Computed values

According to rVV10, ZrTe2S6 (space group C2/m) (-1% biaxial strain in the (001) plane) has a volume of 24.6 Å³/atom.
At the DFT-r2SCAN level, Zr₄AgGa (space group #97) shows a volume of 20.8 Å³/atom.
At the rigid-ion Morse (force field) level, MgZnO₂ (space group #166) shows a volume of 9.3 Å³/atom.
According to DFT-r2SCAN, MnPd2PtO6 (space group Cmmm) (-0.75% biaxial strain in the (001) plane) has a volume of 11.2 Å³/atom.
At the MACE-MPA-0 (machine-learned potential) level, KHTe (space group P21/m) shows a volume of 31.4 Å³/atom.
According to DFT-PBEsol, HfNbCu₂Si₄ (space group #99) has a volume of 14.3 Å³/atom.
At the HSE03 level, LaAgGa₆ (space group #123) shows a volume of 20.1 Å³/atom.
At the PET-OMat-S (machine-learned potential) level, YLi4Ag (space group F-43m) shows a volume of 18.6 Å³/atom.
At the DFT-HSE06 level, Rb₂InBiI₆ (space group #146) (pressure: 1 GPa) shows a volume of 45.8 Å³/atom.
At the PET-OMat-S (machine-learned potential) level, RbCsHgTe (space group #216) shows a volume of 44.7 Å³/atom.
According to DFT-r2SCAN, Ta₂Se₅ (space group #12) has a volume of 34.4 Å³/atom.
According to DFT-PBEsol, RbNaZn2Bi2 (space group P-3m1) has a volume of 29.4 Å³/atom.
According to DFT-r2SCAN, B3N2As (space group I-4m2) (-3.6% uniaxial strain along [001]) has a volume of 8.0 Å³/atom.
According to AM05, Mg₂Sn₂Se₃Te (space group #8) has a volume of 25.4 Å³/atom.
At the DFT-PBEsol level, CaMg₂CdO₄ (space group #65) shows a volume of 11.6 Å³/atom.
At the DFT-PBEsol level, Cu₂O (space group #63) shows a volume of 12.8 Å³/atom. As measured, Cu2O (Pn-3m) has a volume of 12.97 Å³/atom (diffraction).
According to DFT-r2SCAN, Rb₂LiIrI₆ (space group #164) (pressure: 4 GPa) has a volume of 31.9 Å³/atom.
At the DFT-PBEsol level, MgZnSb2O7 (space group C2) shows a volume of 13.9 Å³/atom.
According to N12, Li₂MgGeSe₃S (space group #1) has a volume of 23.0 Å³/atom.
At the BEEF-vdW level, Pt3Si (space group C2/m) shows a volume of 15.4 Å³/atom.
According to PET-OMAD-S (machine-learned potential), CsYSnCl₆ (space group #149) (ε_biax = -1.5% in the (0001) plane) has a volume of 36.3 Å³/atom.
At the DFT-r2SCAN level, In2ZnSnN4 (space group Pm) shows a volume of 14.6 Å³/atom.
At the DFT-r2SCAN level, Fe₂Pd₂Al (space group #166) shows a volume of 13.6 Å³/atom.
According to HSE12s+SOC, BaIr2Cu (space group R3m) (-2.4% biaxial strain in the (0001) plane) has a volume of 21.8 Å³/atom.